Stillinger-Weber (force field) predicts that Cd4Zn2S3Se3 (P3m1) has a G_VRH of 36.73 GPa, an aggregate Young's modulus Y (VRH) of 92.72 GPa, a stiffness matrix element C11 of 116.5 GPa, a stiffness matrix element C12 of 42.20 GPa, a stiffness matrix element C13 of 36.63 GPa and a stiffness matrix element C33 of 121.0 GPa.
AM05 gives HgP4 (P21/c) a hole conductivity effective mass (directional harmonic mean) of 0.310 mₑ.
SCAN gives Mo4SeTe7 (Pm) (-1.6% biaxial strain in the (001) plane) (remark: doubtful) an average electron effective mass of 0.45 mₑ.
GGA-PBEsol gives MgAu2PbSn2 (R3m) an a-axis lattice constant of 4.599 Å, a c-axis length of 23.84 Å, a calculated density of 9.841 g cm⁻³ and a mean nearest-neighbor separation of 2.798 Å.
GGA-PBEsol gives Fe2AgCo (Cmmm) a V/N of 13 A^3/atom.
MS2 predicts that Sn2ScTaO6 (P4/mmm) has a V/N of 13 A^3/atom.
DFT-LDA predicts that NaCl-type InSe has a near-Fermi-level density of states (DOS, window half-width ≈ 0.2 eV) of 0.491 states/eV per atom and a mean carrier speed at the Fermi energy of 8.638 10⁵ m/s.
r²SCAN predicts that CaCu2O2 (I41/amd) (+0.8% uniaxial strain along [110]) has an avg. transverse strain εT of -0.221 %.
PET-MAD-S 1.6 (machine-learned potential) predicts that SiC (P3m1) has a V/N of 11 A^3/atom. Experimentally, SiC (24-layer polytype, R3m) has a volume of 10.37 Å³/atom (diffraction).
GGA-PBEsol predicts that zircon-type ScPO4 (I41/amd) (+1.5% uniaxial strain along [110], other dimensions held) has a computed Eg^dir of 4.851 eV.
rev-vdW-DF2 gives GeF2 (Pnma) (+3% [010] uniaxial strain) a longest F bond length in the first coordination shell of 2.002 Å and an avg. transverse strain εT of -0.774 %.
GGA-PBEsol gives CaSrZr2O6 (Cmmm) a compression modulus of 157 GPa.
r²SCAN predicts that BiScAlN3 (P3m1) has a V/N of 12 A^3/atom.
r²SCAN predicts that Rb2FeV2O7 (P-421m) has a computed Eg sampled on the k-grid (possibly larger than the full-zone gap, set to 0 when less than 0.1 eV) of 0.46 eV.
CHGNet 0.3.0 (machine-learned potential) gives Pt4GeSi3 (Pm) (-1.6% [010] uniaxial strain) (remark: doubtful: it relaxed to a cell whose proportions differ from the given one's by over 8%) a V/N of 16 A^3/atom.
PET-OMAD-S (machine-learned potential) gives TaP (I41md) (-2.4% [100] uniaxial strain) a V/N of 15 A^3/atom.